r²SCAN gives BaCr2As2 (space group I4/mmm) a bulk modulus of 55 GPa.

r²SCAN predicts that Mg3Ga2Se6 (space group R3) has a shear modulus of 17 GPa and a Young's modulus of 45 GPa.

In the lab, Ga3O3(PO4) (R3m) shows a volume of 11.06 Å³/atom (293 K, diffraction). r2SCAN+rVV10 predicts that Ga3O3(PO4) (space group R3m) has a volume of 11.0 Å³ per atom.

r²SCAN predicts that Hf32BC32 (space group P-43m) (no spin) has a density of 12.59 g/cm³, a cohesive energy of 8.00 eV/atom and a states at Fermi level of 0.178 per eV per atom.

r²SCAN predicts that Sc2Ni3Ga5 (space group Cmc2_1) has a volume of 14.9 Å³ per atom.

r²SCAN predicts that La2Ni4GaSi3 (space group P4mm) has a mean energy of a set of vacancies of 1.36 eV.

When LuVO4 (I41/amd) is measured, the band gap is 3.8 eV (single crystal). G0W0 with spin-orbit coupling predicts that scheelite-type LuVO4 (space group I4_1/a) has a calculated band gap of 4.52 eV.

r²SCAN predicts that NdAg6Zn6 (space group Immm) has a density of 8.95 g/cm³, an energy above competing phases of 8 meV/atom and a states at Fermi level of 0.35 per eV per atom.